Computed values

AuSb (space group P21/m) / GGA-PBEsol / avg. NN distance at the Sb site (6 neighbors): 2.885 Å
In3B2As4Sb (space group Cm) / PET-MAD-S 1.6 (machine-learned potential) / B_0: 67 GPa
SrMg3Ge8O20 (space group Pm) / DFT-LDA (remark: doubtful: it includes the strain energy of another functional's geometry) / ΔE_f: -2.28 eV atom⁻¹
Sc6ZrSnO2 (space group Cm) / MACE-MPA-0 (machine-learned potential) / lowest Γ-point phonon frequency excluding acoustic modes (imaginary reported as negative): 98.16 1/cm
CsAuHgS2 (space group Cmme) / WC / directionally averaged hole effective mass (harmonic mean): 0.557 m0
SnSi8C (space group R3m), uniaxial [11-20] strain of -2.4% / HSE06 hybrid DFT / calculated bandgap energy: 0.00 eV
AuAlS2 (space group P42/m) / GGA-PBEsol (remark: doubtful: it relaxed to a cell whose proportions differ from the given one's by over 8%) / Θ_D (elastic): 144.8 K
PbSn2Se2Te (space group P3m1) / PET-OMAD-S (machine-learned potential) / B_0: 47 GPa
21H-SiC, (0001) in-plane biaxial strain of -1% / r2SCAN meta-GGA / atomic volume: 10.1 Å³/atom; vs observed: unstrained SiC (R3m): volume = 10.35 Å³/atom (diffraction)
MgCoNi3O8 (space group R-3m) / GGA-PBEsol / electronic DOS in a window of about ±0.4 eV centered on the Fermi energy: 0.678 states/eV per atom / Hill shear modulus: 58.24 GPa / Young's modulus (Voigt–Reuss–Hill average): 148.3 GPa / C11: 306.3 GPa / C12: 105.4 GPa / C13: 47.21 GPa
TiV2AlC2 (space group P63/mmc) / HSE06 hybrid DFT / lowest Γ-point phonon frequency excluding acoustic modes (imaginary reported as negative): 90.85 1/cm
Ba5Se4Te (space group I4/m) / r2SCAN meta-GGA / calculated bandgap energy: 2.25 eV
IrCo2 (space group P-3m1), +1.6% biaxial strain in the (0001) plane / r2SCAN+rVV10 / electronic DOS in a window of about ±0.4 eV centered on the Fermi energy: 1.141 states/eV per atom / largest local magnetic moment (spin contribution): 1.938 μ_B
Cr6Ni3Pt (space group Amm2), 8 GPa / SG4 / electronic DOS in a window of about ±0.2 eV centered on the Fermi energy: 1.205 states/eV per atom
Fe5Pt3 (space group I4/mmm) / PBEsol+SOC / electronic DOS in a window of about ±0.2 eV centered on the Fermi energy: 0.964 states/eV per atom / largest local magnetic moment (spin contribution): 2.791 μ_B / maximum on-site orbital magnetic moment (absolute value): 0.087 μ_B
C4H3N3 (space group Pc), uniaxial [001] strain of +1.5% / HSE06+BSE / binding energy E_bind of the lowest momentum-direct exciton: 2.319 eV / lowest optically allowed excitonic transition energy: 3.774 eV / refractive index n at 589 nm with electron-hole interaction: 1.859
LaTiAgN (space group Cmcm), keeping the LaZrAgN lattice / r2SCAN meta-GGA / electronic DOS in a window of about ±0.2 eV centered on the Fermi energy: 0.743 states/eV per atom
Te2PtS6 (space group C2/m) / DFT-LDA / calculated direct gap E_g,dir: 0.754 eV
Na3ScF6 (space group Fm-3m) / HSE06 hybrid DFT / calculated density: 2.592 g/cm^3 / mean nearest-neighbour (NN) spacing: 2.209 Å / lattice constant a: 8.359 Å / d_avg (Na site to first-shell neighbours): 2.801 Å; vs observed: Na3ScF6 (β, P21/c): density = 2.87 g/cm³ (X-ray density, X-ray diffraction)
CrPt6Mn (space group P4/mmm) / GGA-PBEsol / ΔE_f: -0.28 eV atom⁻¹
LaFeSn2 (space group Cmcm) / PBEsol+DMFT / long-time d-shell moment in the paramagnet (maximum over sites): 1.727 μ_B / largest unscreened (instantaneous) d-shell local moment: 2.217 μ_B / mass enhancement factor: 3.192
monoclinic NbTe2 (space group C2/m) / r2SCAN meta-GGA / lattice constant a: 15.05 Å / lattice constant b: 3.694 Å / c-axis lattice parameter: 9.598 Å / calculated density: 6.993 g/cm^3 / mean nearest-neighbour (NN) spacing: 2.750 Å / β (conventional cell): 111.6 deg; vs observed: a = 19.39, b = 3.64, c = 9.38 Å (powder, X-ray diffraction, on the paper's own axes), density = 7.6 g/cm³
Ru2Mn (space group P-3m1) / MACE-MPA-0 (machine-learned potential) (remark: not the ground state) / C11: 412.3 GPa / C12: 219.7 GPa / C13: 135.9 GPa / C33: 480.2 GPa / C44: 44.82 GPa
Sr2AuP (space group R3m), keeping the Ba2AuP lattice / GGA-PBEsol (remark: doubtful) / directionally averaged hole effective mass (harmonic mean): 1.596 m0
rock-salt InP, uniaxial [110] strain of +0.8% / WC / electronic DOS in a window of about ±0.2 eV centered on the Fermi energy: 0.550 states/eV per atom / mean carrier speed at the Fermi energy: 7.329 10⁵ m/s
HfSn2PtSe8 (space group P3m1) / mBEEF / electron band mass: 0.45 m0
GeO (space group P4/nmm) / HSE06 hybrid DFT / calculated bandgap energy: 2.65 eV
CsLiHgTe2 (space group I-4m2) / GGA-PBEsol / C13: 13.07 GPa / C33: 28.81 GPa / C44: 11.34 GPa / Poisson's ratio (Voigt–Reuss–Hill average): 0.257 / longitudinal sound speed in the polycrystalline material: 2.456 km/s / S-wave velocity of the polycrystalline material: 1.403 km/s
VCrC (space group P-31m), on the lattice of VCrN / r2SCAN meta-GGA / mean nearest-neighbour (NN) spacing: 1.953 Å / avg. NN distance at the C site (6 neighbors): 1.961 Å
BaIr2BAs (space group I4mm), strained +1.8% in shear between [110] and [001] / r2SCAN meta-GGA / mean nearest-neighbour (NN) spacing: 2.433 Å / d_min(As–first shell): 2.452 Å / maximum first-shell bond length around arsenic: 2.457 Å
SrCa2CuSi2O8 (space group P-3m1) / BLYP (remark: doubtful: it includes the strain energy of another functional's geometry) / ΔE_f: -2.74 eV atom⁻¹
Sr8NbRuO12 (space group R-3) / MACE-MPA-0 (machine-learned potential) / ΔE_f: -2.69 eV atom⁻¹